Computed values

We ran hybrid DFT (HSE06) on F$_6$KScTl$_2$ (Fm-3m) and found that its calculated minimum direct band gap is 5.99 eV.

When pseudobrookite-type FeO$_5$Ti$_2$ is calculated with r²SCAN+U, the calculated minimum direct band gap is 1.51 eV.

We ran hybrid DFT (HSE06) on InAsO4·H2O (P-1) and found that its calculated minimum direct band gap is 4.44 eV.

When IrO$_6$Y$_3$ (R-3) is calculated with hybrid DFT (HSE06), the calculated minimum direct band gap is 3.85 eV and the calculated electronic band gap E$_g$ with SOC included is 3.64 eV.

We ran hybrid DFT (HSE06) on half-Heusler LiCaP (F-43m) and found that its calculated minimum direct band gap is 2.92 eV.

We ran hybrid DFT (HSE06) on AlO$_3$V (R-3) and found that its calculated minimum direct band gap is 3.20 eV, its density is 4.51 g/cc and its energy above the convex hull of competing phases is 21 meV atom⁻¹.

We ran hybrid DFT (HSE06) on Ga$_4$PSb$_3$ (P-43m) and found that its calculated minimum direct band gap is 0.90 eV.

When Ca2OsH6 (Fm-3m) is calculated with hybrid DFT (HSE06), the calculated minimum direct band gap is 4.00 eV.

When HgZnO2 (R-3m) is calculated with hybrid DFT (HSE06), the calculated minimum direct band gap is 2.32 eV.

When Ga$_2$O$_6$Sr$_3$ (P2$_1$/c) is calculated with r²SCAN0, the calculated minimum direct band gap is 5.42 eV, the density is 4.68 g/cc and the energy above the convex hull of competing phases is 82 meV atom⁻¹.

When InAsSe3 (Cmc21) is calculated with hybrid DFT (HSE06), the calculated minimum direct band gap is 1.63 eV.

When HgMgTe$_2$ (R3m) is calculated with hybrid DFT (HSE06), the calculated minimum direct band gap is 0.98 eV.

We ran hybrid DFT (HSE06) on Li$_2$MgN$_2$Zn (I-42d) and found that its calculated minimum direct band gap is 2.77 eV.

We ran hybrid DFT (HSE06) on wadsleyite (Mg$_2$O$_4$Si) (Imma) and found that its calculated minimum direct band gap is 6.64 eV. Measurements on Mg2O4Si (Pnma) find an optical gap of 8.4 eV (optical absorption and reflectivity).

When Ca$_{10}$F$_2$O$_{24}$S$_3$Si$_3$ (P-6) is calculated with hybrid DFT (HSE06), the calculated minimum direct band gap is 6.36 eV.

We ran hybrid DFT (HSE06) on Br$_2$Cl$_6$I$_3$Sb (P-1) and found that its calculated minimum direct band gap is 2.11 eV.